compound	symmetry	theory	remark	volume per atom [Å³ per atom]	experimental value
tetragonal Al2SiSe	I-42d	rSCAN	-	23.4	-
La2NiPtO6	P21/c	MACE-MPA-0 (machine-learned potential)	-	12.9	-
triclinic Sc4Mo4B5C	P1	DFT-r2SCAN	-	14.0	-
TiNb4	I4/m	DFT-PBEsol	-	17.3	-
monoclinic In5Ga3P4As4	Cm	MACE-MPA-0+D3(BJ) (machine-learned potential)	-	25.0	-
orthorhombic BaPtGe3	Fmm2	MACE-MPA-0 (machine-learned potential)	-	22.2	BaPtGe3 (I4mm): volume = 21.31 Å³/atom (293 K, diffraction)
Al2PAs	P4/mmm	DFT-PBEsol	-	17.0	-
monoclinic Ge3Sn3Si2	Cm	DFT-r2SCAN	-	26.2	-
monoclinic cuprous aluminum tetrabromide (CuAlBr4)	C2	DFT-PBEsol	-	28.6	CuAlBr4 (P-42c): volume = 29.04 Å³/atom (293 K, diffraction)
A15 Mo3Ge	Pm-3n	DFT-PBEsol	-	14.8	-
monoclinic Ge2STe	P21/m	DFT-PBEsol	-	22.7	-
tetragonal BaPdSi3	I4mm	DFT-r2SCAN	-	19.9	-
Mg4Hf2Zr2Cu3AgIn4	Cmm2	DFT-r2SCAN	-	19.2	-
In2GaTe3	C2/m	DFT-PBEsol	-	27.5	-
monoclinic Ir2Cu2S3O3	Cm	DFT-r2SCAN	-	14.9	-
Mn3FeSe4F4	P3m1	rev-vdW-DF2	-	17.1	-
monoclinic sodium hexafluoroscandate (Na3ScF6)	P21/c	DFT-r2SCAN	-	12.9	volume = 13.20 Å³/atom (diffraction)
monoclinic AgGaP2Se4S2	C2	r2SCAN+D3(BJ)	-	22.5	-
cubic BaBi3	Pm-3m	PET-OMAD-S (machine-learned potential)	-	32.4	-
tetragonal Al2S2Te	I41md	DFT-HSE06	-	25.7	-
tetragonal Mg4SiGe	P4/mmm	DFT-PBEsol	-	21.2	-
rhombohedral Mg5ZnSc3As6	R3	DFT-r2SCAN	-	20.7	-
orthorhombic Y2S2Se	Immm	SevenNet-l3i5 (machine-learned potential)	-	28.0	-
monoclinic SnPbGe10S2Se10	Cm	PET-OMAD-S (machine-learned potential)	-	22.6	-
Mg4Zn3	P63/m	MACE-MPA-0 (machine-learned potential)	-	18.7	-
V7Co6	R-3m	MEAM (force field)	-	12.3	-
orthorhombic Zn2Hg2SSeTe2	Pmm2	DFT-r2SCAN	-	27.9	-
orthorhombic elemental sulfur (S)	C2221	MACE-MPA-0+D3(BJ) (machine-learned potential)	doubtful: it relaxed to a cell whose proportions differ from the given one's by over 8%	26.3	S (Fddd): volume = 25.76 Å³/atom (298 K, diffraction)
Li2TiO3	C2/c	rigid-ion Morse (force field)	-	8.9	-
tetragonal FeWO4Cl	P4/nmm	r2SCAN+rVV10	not the ground state	16.7	-
orthorhombic PbZn3SSe3	Pmm2	PET-OMAD-S (machine-learned potential)	-	24.6	-
YbPd3	Pm-3m	DFT (LDA)	-	15.3	volume = 16.44 Å³/atom (diffraction)